Calculated properties

formula  space group  system  observed  theory  remark  result
NiAl2  Fm-3m, cubic  using the AuAl2 cell parameters  -  LDA (VWN)  -  mean density of states in a window of roughly ±0.2 eV centred on E_F 0.497 states/eV per atom; average electron speed at the Fermi level 8.319 10⁵ m/s; largest local magnetic moment (spin contribution) 0.000 μB
CdSnSe2  P4mm, tetragonal  using the CdSnS2 cell parameters  -  rev-vdW-DF2  -  mean density of states in a window of roughly ±0.2 eV centred on E_F 0.333 states/eV per atom
SiSn  P-6m2, hexagonal  -  -  SCAN  doubtful: it includes the strain energy of another functional's geometry  formation energy 0.2 eV per atom
KZnCO3F  P-6m2, hexagonal  using the KCdCO3F cell parameters  -  r2SCAN+rVV10  -  conduction-band effective mass 0.41 mₑ
PtTl4  Im-3m, cubic  2 GPa  -  PET-OMAD-S (machine-learned potential)  -  average volume per atom 27 Å³/atom
B6P  R-3m, rhombohedral  3 GPa  -  PET-OMat-S (machine-learned potential)  without LO-TO splitting  maximum zone-center phonon frequency (no LO-TO splitting) 1053 cm-1
SnGeSeTe  R3m, rhombohedral  +3.38% [0001]/[1-100] shear strain  -  DFT (r2SCAN)  -  conduction-band effective mass 0.16 mₑ
ScPb2NbO6  Pmm2, orthorhombic  under uniaxial strain of +1.6% in the [010] direction, other dimensions fixed  -  DFT (r2SCAN)  -  total energy per atom referenced to zero strain 2.125 meV atom⁻¹; uniaxial tensile stress (negative in compression) 3.449 GPa
3C-SiC  -  under biaxial strain of +1.5% in the (111) plane  unstrained SiC (F-43m): volume 10.35 Å³/atom (diffraction)  DFT-PBE  -  average volume per atom 11 Å³/atom
SnGeO4  Cmmm, orthorhombic  under biaxial strain of -1% in the (001) plane  -  DFT-PBE  -  calculated energy band gap 0.7 eV
alpha-GeSe  Pnma, orthorhombic  -  formation enthalpy -0.261 eV/atom (298.15 K, fluorine combustion calorimetry)  r2SCAN+rVV10  doubtful: it includes the strain energy of another functional's geometry  formation energy -0.2 eV per atom
delafossite CuAlO2  R-3m, rhombohedral  -  -  MACE-MPA-0 (machine-learned potential)  -  structural energy difference relative to the R3m form -413.8 meV atom⁻¹
spinel ZnGa2O4  -  -  -  DFT-PBE  -  average volume per atom 11 Å³/atom
8H-ZnS  -  -  ZnS (F-43m): highest zone-centre phonon 277 cm⁻¹ (Raman scattering at room temperature)  DFT (r2SCAN)  without LO-TO splitting  maximum zone-center phonon frequency (no LO-TO splitting) 342 cm-1
LiCu4PBi2  P4/mmm  -  -  revTPSS  -  mean density of states in a window of roughly ±0.2 eV centred on E_F 0.306 states/eV per atom
In2SeS  Pmn21, orthorhombic  -  -  HSE06@PBE  -  calculated minimum vertical band gap 2.159 eV